Computed values

| crystal | space group | system | method | result | experiment |
|---|---|---|---|---|---|
| AgAsN<sub>2</sub> | I-42d | - | DFT (PBEsol) | E<sub>form</sub> 0.52 eV atom⁻¹ | - |
| Li5PS | P4/mmm | +1.6% uniaxial strain along [001] | DFT (PBEsol) | ΔE vs. the undeformed cell 0.659 meV atom⁻¹; stress along the uniaxial loading direction (positive for tension) 0.954 GPa | - |
| LiGaSnS<sub>4</sub> | I-4 | - | HSE06 hybrid DFT | calculated band gap E<sub>g</sub> 3.37 eV | - |
| SrCu<sub>2</sub>P<sub>4</sub> | I4/mmm | - | mBEEF | calculated band gap E<sub>g</sub> 0.00 eV | - |
| NiZn<sub>2</sub>Al<sub>6</sub> | P-62m | - | PBEsol+DMFT | maximum long-time d-shell magnetic moment in the paramagnetic phase 0.018 μB; largest instantaneous d-shell magnetic moment 0.942 μB; quasiparticle mass enhancement 1/Z 1.019 | - |
| Co<sub>2</sub>FeAl | P4/mmm | - | TM | electronic DOS in a window of about ±0.2 eV centered on the Fermi energy 0.302 states/eV per atom; mean magnitude of the group velocity on the Fermi surface 4.732 10⁵ m/s; spin polarization near the Fermi level 44.09 %; highest spin magnetic moment among all atomic sites 2.743 μB | CoFe0.5Al0.5 (Pm-3m): ordered moment 2.68 μB (film, 10 nm, for Fe, 300 K, XMCD sum rules) |
| NaLi<sub>2</sub>LaBi<sub>2</sub> | P-3m1 | using the NaLi<sub>2</sub>LaSb<sub>2</sub> cell parameters | HSE06 hybrid DFT | calculated band gap E<sub>g</sub> 0.40 eV | - |
| PbSe<sub>2</sub> | I4/mcm | uniaxially strained by -1.5% along [100] | LAK | calculated direct band gap 0.878 eV | - |